| compound | symmetry | system | method | remark | EA [eV] | lab value |
|---|---|---|---|---|---|---|
| Ga2AsBi | R3m, #160 | (11-20) slab, 8.5-Å-thick slab | vdW-DF-cx | - | 3.71 | - |
| Sn2GeSeTe2 | P3m1, #156 | (11-20) slab, 4.3-Å-thick slab | TPSS | - | 3.73 | - |
| ordered GeS0.5Se0.5 | Pmc21, #26 | ultrathin sheet, 1 ML | DFT (LDA) | - | 3.87 | - |
| half-Heusler NbRuSb | F-43m, #216 | (1 1 0) slab, 8.7-Å-thick slab | DFT-PBE | - | 4.09 | - |
| ordered Mg0.2Zn0.8S | - | film with its surfaces parallel to the (11-20) planes, around 8 Å in thickness, indices relative to the ordered structure's axes | DFT-PBE | - | 3.53 | - |
| TlBiS2 (thallium bismuth sulfide) | R-3m, #166 | (11-20) slab, 4.2-Å-thick slab | DFT-PBE | - | 3.01 | - |
| Ca3MnO4 (calcium manganese oxide) | C2/m, #12 | (0 1 0) slab, 8.3-Å-thick slab | DFT-PBEsol | - | 1.83 | - |
| wurtzite CdS | P63mc, #186 | (10-10) slab, 3.6-Å-thick slab | PBE+D3(BJ) | - | 3.83 | CdS (P63mc): electron affinity 4.5 eV (n-type) |
| ordered Ga0.5Al0.5P | P3m1, #156 | (11-20) slab, 3.8-Å-thick slab | PBE+D3(BJ) | - | 3.63 | - |
| BaSnF4 (barium tin fluoride) | P4/nmm, #129 | ultrathin sheet, 2 monolayers | DFT-HSE06 | doubtful: the step to a band edge, which was taken from another method's bands, may not hold here | 1.89 | - |
| KF (potassium fluoride) | - | film with its surfaces parallel to the (001) planes, ≈14-Å-thick layer | DFT (LDA) | - | 1.07 | - |
| LiAlO2 | P41212 | (001) surface, 9.4 Å film | DFT (LDA) | - | 2.83 | - |
| Mg2ZnO3 (magnesium zinc oxide) | I4/mmm, #139 | (0 0 1) slab, 6.3-Å-thick slab | PBE0@PBE | - | 1.77 | - |
| BeSiP2 | R3m | (11-20) surface, 7.2 Å film | r2SCAN+D3(BJ) | - | 5.01 | - |
| ordered In0.5Ga0.5S0.5Te0.5 | Pmn21, #31 | (1 0 0) slab, 4.1-Å-thick slab | DFT (LDA) | - | 4.75 | - |
| orthorhombic GeS | Pnma | sheet, 2 layers | HSE06@PBE | - | 3.21 | GeS (Pnma): electron affinity 4.11 eV (photoemission ionisation energy minus band gap) |
| TlBiSeTe | R3m, #160 | (11-20) slab, 8.7-Å-thick slab | PBE0@PBE | - | 3.26 | - |
| ordered Mg0.5Zn0.5O | P3m1, #156 | (11-20) slab, 9.9-Å-thick slab | DFT-HSE06 | - | 3.25 | - |
| PdPtF6 (palladium platinum fluoride) | R-3, #148 | (11-20) slab, 10.5-Å-thick slab | DFT-PBEsol | - | 7.87 | - |
| ordered Mg0.25Cd0.75Se0.5Te0.5 | P3m1, #156 | (11-20) slab, 9.0-Å-thick slab | DFT-PBEsol | - | 4.02 | - |
| ordered Hf0.5Ti0.5O2 | P21212, #18 | (0 1 0) slab, 7.6-Å-thick slab | RPBE | - | 3.77 | - |
| ordered YSc0.5In0.5N2 | Cm, #8 | (0 1 0) slab, 6.8-Å-thick slab | DFT-PBE | - | 3.05 | - |
| PdPtCl4 | Pc | sheet, 1 layer | DFT (LDA) | doubtful | 5.28 | - |
| LaSO | Cmce, #64 | (1 1 0) slab, 5.4-Å-thick slab | PBE0@PBE | - | 1.02 | - |
| SnSi2Ge3 | I-4m2 | (100) surface, 4.0 Å film, hydrogen-capped | DFT-PBEsol | - | 3.28 | - |
| cubic GaAs | - | (1 1 0) slab, 8.1-Å-thick slab | DFT-PBEsol | - | 3.85 | electron affinity 4.07 eV (single crystal, (110) face, photoelectric threshold minus gap) |
| θ-Al2O3 | C2/m | (001) surface, 10.9 Å film | rSCAN | - | 3.53 | Al2O3 (amorphous): electron affinity 3 eV |
| tetragonal SnO | - | ultrathin sheet, 1 ML | rVV10 | - | 2.64 | SnO (P4/nmm): electron affinity 3.8 eV (printed film about 4 nm thick, UPS) |
| wurtzite InN | P63mc, #186 | (11-20) slab, 8.8-Å-thick slab | DFT-HSE06 | - | 4.74 | InN (P63mc): electron affinity 5.7 eV |
| BaSrCuO2Br | R3m | (11-20) surface, 6.1 Å film | DFT (LDA) | - | 1.92 | - |
| Sr-Au-Bi compound SrAuBi | P63/mmc, #194 | (11-20) slab, 9.8-Å-thick slab | DFT-PBE | - | 3.50 | - |
| hexagonal Li3P | P63/mmc, #194 | (10-10) slab, 14.6-Å-thick slab | DFT-r2SCAN | - | 3.33 | - |